DFT results

1. Br5HfIRu in Cm, no. 8: rVV10 (remark: doubtful: the cell and its end members may not have kept one structure) mixing energy relative to HfRuI6 and HfRuBr6 in the P-31m structure 1.190 meV/atom
2. BaLi2Ni3 in P6/mmm, no. 191: PBEsol+DMFT calculated band gap 0.00 eV
3. Au2Cu3In in P-6m2: DFT (LDA) DOS near EF (about ±0.2 eV) 0.266 states/eV per atom
4. Ac4N2S3 in C2/m, no. 12: DFT (r2SCAN) ε(0) 15.8
5. PdPtTa2 in Amm2, no. 38: EAM (force field) atomic volume 17.1 Å³/atom
6. Pd4AuCu in P4/mmm: DFT-PBEsol basal-plane ρλ 6.700 10⁻¹⁶ Ω m², (ρλ)_c 8.587 10⁻¹⁶ Ω m², Voigt-Reuss-Hill Poisson ratio ν_VRH 0.376, polycrystalline longitudinal sound velocity 4.476 km/s, transverse elastic wave velocity in the polycrystal 1.996 km/s, Debye temperature (elastic) 275.4 K
7. CuAu-ordered CuInS2 in P-4m2: DFT-PBEsol atomic volume 20.8 Å³/atom; vs experimental value: CuInS2 (I-42d): volume = 21.22 Å³/atom (diffraction)
8. ordered Ga0.8Al0.2P0.8As0.2 in I-4m2, no. 119: DFT (r2SCAN) atomic volume 20.8 Å³/atom